First-principles data

HSE06 on r²SCAN geometries run on non-crystalline In–Ga–Zn oxide with [In]:[Ga]:[Zn] = 10:1:1, O atom (bonded to 4 In; 2.75 Å from the defect) at interstitial H (charge +1; as a hydroxyl; nearest metals Ga at 2.4 Å, In at 2.6 Å, In at 2.9 Å, In at 3.1 Å and In at 3.3 Å) (remark: such values missed their lab check; a learned potential made the glass; includes a lasting rearrangement of the glass) finished: ¹⁷O QCC (C_Q) = 1.03 MHz
transition-state theory on r²SCAN+rVV10 run on methylated amorphous SiO2 as a model for SiOCH, with 2.8 Si–CH3 nm⁻² and 1.4 OH nm⁻², reaction iPrOH → OiPr* + H* (by O-H scission, opening one of the surface's Si-O bonds; iPrOH = isopropanol), surface cell area 1.45 nm², p = 10 Pa (remark: this method missed its lab check on sticking probabilities; one patch of a glass that a learned potential made; the slab may have a lower form; with estimated vibrations) finished: log10 of the attempt frequency for reaction from the adsorbed state in s⁻¹ at 250 °C = 11.5, log10[k(250 °C)/s⁻¹] for the adsorbed precursor state reacting = -1.9
RPBE run on tin incorporated on the ruthenium sublattice at the Σ5 (310) symmetric tilt grain boundary about [001] in CsCl-type RuAl, solute coverage 1.18 atoms/nm² (remark: not checked against measurements) finished: segregation energy from the same sort of site in bulk RuAl (negative if bound) at the most stable site = -1.04 eV
rev-vdW-DF2 run on C49 ZrSi2 finished: volume per atom = 16.7 Å³/atom; vs observed: volume = 16.79 Å³/atom (diffraction)
DFT (r2SCAN) run on low-density a-InGaZnO4 (ρ = 4.75 g/cm³), Ga atom (bonded to 4 O; 3.34 Å from the defect) at interstitial H (charge +1; as a hydroxyl; nearest metals Ga at 2.4 Å, Zn at 2.5 Å, Zn at 2.7 Å, Zn at 2.7 Å and Zn at 3.2 Å) (remark: not checked against measurements; a learned potential made the glass; without the cell's charged background, about 0.2 eV higher per unit of positive charge; with the core hole its sign may differ) finished: initial-state Ga 1s core-level binding energy shift relative to the Ga average in the defect-free film = 0.25 eV, initial-state gallium 1s core-electron binding energy minus that of the same atom without the defect = 0.21 eV
r²SCAN+rVV10//rev-vdW-DF2 run on reaction Ru(acac)2(CO)2(g) + 18 N2O(g) → Ru(s) + 12 CO2(g) + 7 H2(g) + 18 N2(g), acac: acetylacetonate (remark: this method missed its lab check, putting depositions too far uphill) finished: ΔEel for the reaction = -40.46 eV, free energy of reaction, ΔGr, at 200 °C and a partial pressure of 1 bar for each gas = -54.40 eV, free energy of reaction, ΔGr, at 300 °C and a partial pressure of 1 bar for each gas = -56.84 eV, free energy of reaction, ΔGr, at 400 °C and a partial pressure of 1 bar for each gas = -59.33 eV
harmonic transition-state theory on rev-vdW-DF2 run on TiF2* dissociation to TiF* + F* on the (110) face of the γ phase of TiAl, Al-terminated (remark: this method missed its lab check on barriers) finished: log₁₀ of the forward rate constant kf (s⁻¹) at 200 °C = 0.9, log₁₀ of the forward rate constant kf (s⁻¹) at 300 °C = 3.1, log₁₀ of the forward rate constant kf (s⁻¹) at 400 °C = 4.5, log10 of the reverse reaction rate per site in s⁻¹ at unit coverages and 300 °C = 9.4
r²SCAN+rVV10 run on parallel bilayer of SnS2 on H-MoTe2 midway between AbA BcA and AbA CaB stacking, atomic planes listed from the bottom, A/B/C for anions, layers strained to share one in-plane unit cell (remark: not checked against measurements; rough, as the gap is nearly or fully closed) finished: energy change on going from AbA BcA to this stacking = 27.49 meV per unit cell, interlayer gap Δz between the interfacial atomic planes = 3.439 angstrom, potential step ΔV (upper minus lower vacuum) = -69.9 mV
r²SCAN+rVV10 run on Ta(NtBu)(NEt2)3 adsorbed on Si(111), with one H on each top Si atom, coverage 0.65 per nm², intact finished: surface deformation energy = 0.01 eV, deformation energy of the adsorbate = 0.03 eV, adsorbate-slab interaction energy, excluding deformation energies = -0.73 eV, nonlocal dispersion contribution to the adsorption energy = -0.66 eV
harmonic transition-state theory on r²SCAN+rVV10//rev-vdW-DF2 run on H2* + I* → HI* + H* step on the Si-terminated (110) facet of Mo3Si (remark: the same calculation in rev-vdW-DF2 missed its lab check on barriers) finished: log10 of the site-normalized forward rate constant in s⁻¹ at unit coverages, 200 °C = 0.5, log10 of the site-normalized forward rate constant in s⁻¹ at unit coverages, 300 °C = 2.6, log10 of the site-normalized forward rate constant in s⁻¹ at unit coverages, 400 °C = 4.1, log10 of the reverse reaction rate per site in s⁻¹ at unit coverages and 300 °C = 12.7
B2GP-PLYP-D3(BJ)//ωB97X-D3(BJ) run on gas-phase electron-impact dissociative ionization e + GaF(OH) → GaF⁺ + OH + 2e (remark: not checked against measurements) finished: thermodynamic energy threshold E_thr at 0 K = 12.44 eV
rev-vdW-DF2//r²SCAN+rVV10 run on Cu(100) (clean surface), (dimethylamino)trimethylsilane adsorbed, 1.01 nm² supercell (remark: this method missed its lab check on desorption) finished: E_ads of the molecule (negative = bound) = -0.77 eV
RPBE on r²SCAN geometries run on orthorhombic NiSi (Pnma), Mg_{i} diffusion, cell setting with b < a < c (remark: not checked against measurements) finished: migration barrier Em (∥ [010]) = 1.61 eV, migration barrier in all three dimensions = 1.83 eV, solution energy at the highest saddle point, relative to bulk Mg = 4.36 eV, relative energy of the true interstitial configuration, referenced to the most stable configuration with the atom on a host site = 0.37 eV, activation energy for migration as a true interstitial, with no stop on a host atom's site = 1.55 eV
rev-vdW-DF2 run on the reaction cyclo[CH(O)CHCHCHCH]* → cyclo[CCH(O)CHCHCH]* + H* on Rh(211) finished: d(C–H) at the transition state for the bond being cleaved = 1.54 angstrom, abs(ν_imag) at the TS, rigid slab = 841 cm⁻¹, net Bader charge on the adsorbate in the activated complex = -0.73 e, zero-point energy contribution to the forward activation barrier = -0.18 eV
transition-state theory on ωB97M-V//r²SCAN+rVV10 run on amorphous Al2O3 with 7.2 OH per nm², reaction OH* + iPrOH → OiPr* + H2O (iPrOH = isopropanol), 1.11 nm² cell, gas at 10 Pa (remark: not checked against measurements; one patch of a glass that a learned potential made; the slab has a lower form) finished: kB T² d ln k_des/dT for the gaseous product at 250 °C = 0.44 eV, log10 of the desorption rate constant of the gaseous product in s⁻¹ at 250 °C = 11.8
scalar-relativistic Hartree-Fock run on Be–Sr pair (neutral atoms, isolated), lowest-energy electronic solution found, vs. two non-interacting atoms (remark: not checked against measurements) finished: pair interaction energy at an interatomic distance of 0.8 Å = 97.72 eV, pair interaction energy at an interatomic distance of 0.9 Å = 66.14 eV, pair interaction energy at an interatomic distance of 1 Å = 44.95 eV, pair interaction energy at an interatomic distance of 1.1 Å = 30.81 eV, pair interaction energy at an interatomic distance of 1.2 Å = 21.48 eV, pair interaction energy at an interatomic distance of 1.3 Å = 15.32 eV
DFT (r2SCAN) run on orthorhombic La2Zn5Pb (Cmcm), b > c > a finished: cell length a = 4.543 angstrom, unit-cell edge length b = 16.864 angstrom, lattice constant c = 9.166 angstrom; vs observed: a = 4.555, b = 16.837, c = 9.172 Å (200 K, diffraction, on the paper's own axes)
LAK on r²SCAN geometries run on non-crystalline In–Ga–Zn oxide with [In]:[Ga]:[Zn] = 3:2:1, O atom (bonded to 2 In and 1 Ga; 3.95 Å from the defect) at interstitial H (charge -1; as H on metal; nearest metals Zn at 1.8 Å, In at 1.9 Å, Ga at 2.9 Å, Zn at 3.1 Å and In at 3.1 Å) (remark: such values missed their lab check; a learned potential made the glass; usually not the lowest form at this charge) finished: ¹⁷O QCC (C_Q) = 5.45 MHz
LAK + Boltzmann transport with a constant mean free path run on cubic Li2AuGe (F-43m), crystal structure from r2SCAN (remark: not checked against measurements) finished: [ρ(B) − ρ(0)]/ρ(0) (orbital, B ⊥ J, mean of three axes, Bλ = 100 T nm) = 0.62 %, [ρ(B) − ρ(0)]/ρ(0) (orbital, B ⊥ J, mean of three axes, Bλ = 1000 T nm) = 20 %, orbital Δρ/ρ (B ∥ I, three-axis average, Bℓ = 100 T nm) = 0.67 %, orbital Δρ/ρ (B ∥ I, three-axis average, Bℓ = 1000 T nm) = 17 %
RPBE run on monoclinic HfO2 (P21/c), monoclinic baddeleyite phase, a < b < c, β = 100°, sheared on the (110) plane in the [00-1] direction, other stresses relaxed to zero (remark: not checked against measurements) finished: engineering shear strain γ at the ideal shear strength = 7.9 %
HSE06 on r²SCAN geometries run on non-crystalline In–Ga–Zn oxide with [In]:[Ga]:[Zn] = 3:1:2, H atom (neighbours Ga at 1.60 Å (which has 3 O), In at 2.26 Å (4 O); nearest O at 2.54 and 2.56 Å; H at 1.98 Å) at an O vacancy holding two H (charge +2; as one H on metal and a hydroxyl; the missing O was bonded to 2 In and 1 Ga; nearest metals Ga at 1.8 Å, In at 2.2 Å, In at 2.4 Å, Ga at 3.4 Å and Zn at 3.5 Å) (remark: such values missed their lab check, which had only other elements; a learned potential made the glass) finished: ²H C_Q = 0.070 MHz, electric field gradient asymmetry parameter = 0.18
CCSD(T)//PBE0-D3(BJ) run on gas-phase reaction Al(NEtMe)3 + H2O → Al(NEtMe)2(OH) + HNEtMe (remark: not checked against measurements) finished: reaction enthalpy change, ΔH_rxn (298 K) = -53.2 kJ mol⁻¹
optB88-vdW//r²SCAN+rVV10 run on bare W(110), reaction [C6H13S]* + Hf(NMe2)4 → NMe2* + [C6H13S]Hf(NMe2)3 (Hf(NMe2)4 = tetrakis(dimethylamido)hafnium) at a full inhibitor layer of hexanethiol (bound by HexSH → C6H13S* + ½ H2; 6.1 per nm²), 1.48 nm² cell (remark: not checked against measurements; from a constrained structure, not a true saddle) finished: apparent activation energy relative to the separated reactants = 11.34 eV, activation barrier relative to the adsorbed state = 11.91 eV
r²SCAN+rVV10//rev-vdW-DF2 run on reaction Mo((CH3)3CN)2(N(CH3)2)2* + O* → Mo(CH3C(CH2)(CH3)N)((CH3)3CN)(N(CH3)2)2* + OH* on Mo(110) precovered with 4.6 O per nm², surface cell area 1.75 nm² (remark: the same calculation in rev-vdW-DF2 missed its lab check on clean surfaces' barriers) finished: ΔE‡ from the separately adsorbed reactants = 1.96 eV